Crystal	Space group	System	Method	Theoretical widest gap in the density of states around E_F [eV]	Theoretical energy gap between occupied and unoccupied states [eV]	experiment
tetragonal ordered PbS0.5Se0.5	P4/nmm, No. 129	neutral antisite Se on the S sublattice (Se_{S}), 32-site supercell	HSE06	0.745	0.745	undoped PbS0.5Se0.5 (alloy, Fm-3m): band gap = 0.33 eV (300 K)